At the GW (G₀W₀@PBE) level, rhombohedral thallium arsenic selenide (R3m) shows a computed bandgap of 1.23 eV. In experiments on it, the band gap is 1.3 eV.
According to LDA, tetragonal PtK2H4 (100) (I4/mmm) (5.7 Å film) has a computed bandgap of 2.95 eV.
According to r2SCAN, MgHfRe2Fe2 (Pm) has a computed bandgap of 0.00 eV.
At the HSE06 level, monoclinic MoW2S3Se3 (Cm) shows a computed bandgap of 1.41 eV.
At the HSE06 level, cubic cadmium oxide (110) (F-43m) (7.2 Å film) shows a computed bandgap of 1.75 eV. In the lab, bulk CdO (Fm-3m) shows an optical gap of 2.2 eV.
At the LDA level, a sheet of trigonal WSSe (P-3m1) (1 layer) shows a computed bandgap of 1.76 eV. In experiments on WSSe (P3m1), the optical gap is 1.89 eV (film, 1 layer, 4 K, reflectance contrast and photoluminescence).
At the HSE06 level, a sheet of Mo4SeS3Te4 shows a computed bandgap of 1.58 eV.
At the PBE0@PBE level, tetragonal BiPd4Li2AsO8 (P4mm) shows a computed bandgap of 2.47 eV.
According to PBEsol, tetragonal CdCo2Si (110) (P4/mmm) (5.9 Å film) has a computed bandgap of 0.00 eV.
According to PBE, KMo3S3 (P63/m) has a computed bandgap of 0.00 eV.
According to PBE+U, cubic ordered ZnSe0.75S0.25 (P-43m) has a computed bandgap of 1.60 eV.
According to LDA, tetragonal In2Pd (010) (I4/mmm) (9.1 Å film) has a computed bandgap of 0.00 eV.